First-principles data

formula; space group; system; theory; remark; theoretical energy band gap [eV]; lab value
Pb5SSe2Te2; I4mm; (110) surface, 8.8 Å film; HISS; -; 1.50; -
AgCu2GaS4; Pmn2_1, orthorhombic; -; HSE06; -; 0.00; -
KEuPdO3; C2/m; (100) surface, 6.3 Å film; HSE06; -; 1.75; -
BaMg2Au; -; slab model of the (001) surface, approximately 13 Å thick, indexed in the unit cell of the ordered structure; HSE06; -; 0.00; -
CsBr3; Pnma, orthorhombic; (010) slab, film thickness 13.1 Å; HISS; -; 3.98; -
ordered Mg0.5Zn0.5O; P-4m2, tetragonal; -; HISS; -; 4.36; Mg0.5Zn0.5O (alloy, P63mc): band gap = 4.5 eV (film)
Ga3AlAs3Sb; R3m, rhombohedral; -; HSE06; -; 0.79; -
Hf4Se; I-42d, tetragonal; -; BEEF-vdW; -; 0.00; -
AuO; P2_1/c, monoclinic; -; WC; doubtful: the gap is so narrow that the bands may be crossed or inverted; 0.12; -
PtAuAgZn; P4mm; -; HSEsol+SOC; -; 0.00; -
W3S4TeSe; Imm2, orthorhombic; -; GFN1-xTB (tight binding); doubtful: the gap is so narrow that the bands may be crossed or inverted; 0.03; -
Mg2YGa4; C2/c, monoclinic; (001) slab, film thickness 14.4 Å; r2SCAN; -; 0.00; -
Ti2Ru6C; Fm-3m, cubic; -; PBEsol+DMFT; -; 0.00; -
RuCo2Al; Fm-3m, cubic; (110) slab, film thickness 8.2 Å; HSE06; -; 0.00; -
AgAu3Ga4O8; R-3m, rhombohedral; -; OFR2; -; 0.22; -
CaNi4Sn6; I-42m, tetragonal; (001) slab, film thickness 9.4 Å; PBEsol; -; 0.00; -
Sr2ZnO2I2; I4/mmm, tetragonal; 2D sheet, 3 monolayers; r²SCAN+D3(BJ); -; 2.10; -
Ba4SbBiO; I4mm, tetragonal; (100) slab, film thickness 10.4 Å; HSE06; -; 0.68; -
PbCd3SeS3; Cm; -; DD-r²SCANH; -; 2.46; -
In4NP3; P3m1, trigonal; (11-20) slab, film thickness 4.0 Å; PBEsol; -; 1.79; -
TaWO4; Cm, monoclinic; 2D sheet, 1L; v2-sregTM; -; 0.00; -
WTi2VC4; C2/m, monoclinic; (010) slab, film thickness 6.0 Å; HSE06; -; 0.00; -
Sr2AgGa; P4/mmm; (110) surface, 8.1 Å film; HSE06; -; 0.00; -
WMoSe2Te2; Cm, monoclinic; 2D sheet, 2 monolayers; optB88-vdW; -; 1.08; -